Q: What does vdW-DF-cx give for sodium trichloride [#166]?
A: The single-crystal elastic constant C11 is 15.46 GPa, the single-crystal elastic constant C12 is 12.06 GPa, the single-crystal elastic constant C13 is 16.22 GPa, the single-crystal elastic constant C33 is 59.72 GPa and the single-crystal elastic constant C44 is -0.09 GPa.

Task: estimate the GGA-PBEsol result for VIn4 [Im-3m].
Answer: electronic density of states near the Fermi level (within about 0.2 eV) 0.639 states/eV per atom, spin polarization near the Fermi level -48.85 %, GH 39.92 GPa, E_Hill 99.85 GPa, single-crystal elastic constant C11 114.2 GPa and single-crystal elastic constant C12 42.91 GPa

Task: estimate the HISS result for TiNb2In [#131].
Answer: volume per atom 18 Å3/atom

Q: What does PBEsol+DMFT give for TiPt [#166]?
A: The theoretical energy band gap is 0.0 eV.

Task: estimate the r²SCAN result for TiNiC2 [#129].
Answer: theoretical energy band gap 0.0 eV

Q: What does HSE give for BaZnGa2In [#119] (remark: doubtful: it includes the strain energy of another functional's geometry)?
A: The E_form is -0.4 eV per atom.

Task: estimate the TPSS result for B2 NiTi (P = 16 GPa).
Answer: volume per atom 12 Å3/atom
Measurements on NiTi (P21/m) at ambient pressure find a volume of 13.64 Å³/atom (diffraction).

Task: estimate the v2-sregTM result for Fe4PtPd3 [#12].
Answer: total magnetic moment per atom 1.6 Bohr magnetons per atom

Q: What does GGA-PBEsol give for SrV2MoO8 [C2/m] (-2.25% biaxial strain in the (010) plane)?
A: The total magnetic moment per atom is 0.1 Bohr magnetons per atom.

Task: estimate the r²SCAN result for GaAlPSb [#156].
Answer: a 4.101 angstrom, cell parameter along the c axis 6.790 angstrom, density ρ 4.188 g/cc, mean nearest-neighbour (NN) spacing 2.453 angstrom, shortest Ga nearest-neighbour distance 2.474 angstrom and maximum distance from Ga to its first-shell neighbors 2.649 angstrom

Q: What does HSE give for EuMg5 [#191]?
A: The bulk modulus is 30 GPa.

Q: What does DFT-LDA give for Y2Pt6Al [#12]?
A: The electronic density of states near the Fermi level (within about 0.2 eV) is 0.437 states/eV per atom.

Task: estimate the vdW-DF3-opt1 result for LaCuAuSn2 [#119].
Answer: electronic density of states near the Fermi level (within about 0.2 eV) 0.293 states/eV per atom

Task: estimate the PET-OMAD-S (machine-learned potential) result for Ag3InGa2Se6 [#12].
Answer: volume per atom 20 Å3/atom

Task: estimate the MACE-MPA-0 (machine-learned potential) result for PuAl3 [Pm-3m] (+1.5% biaxial strain in the (001) plane).
Answer: highest Gamma-point phonon wavenumber of the calculated cell 230.8 cm^-1, energy difference ΔE with respect to the unstrained lattice 4.181 meV atom⁻¹ and avg. in-plane stress (+ = tension) 2.219 GPa

Q: What does MS-PBEl give for W2CoNiSi2 [#166] (remark: doubtful: it includes the strain energy of another functional's geometry)?
A: The E_form is 0.2 eV per atom.